1. barium fluoride (BaF2) (P4/nmm, tetragonal): DD-r²SCANH+SOC computed Eg^dir 11.25 eV [experiment: BaF2 (Fm-3m): smallest direct gap 11.0 eV (far-UV reflectance)]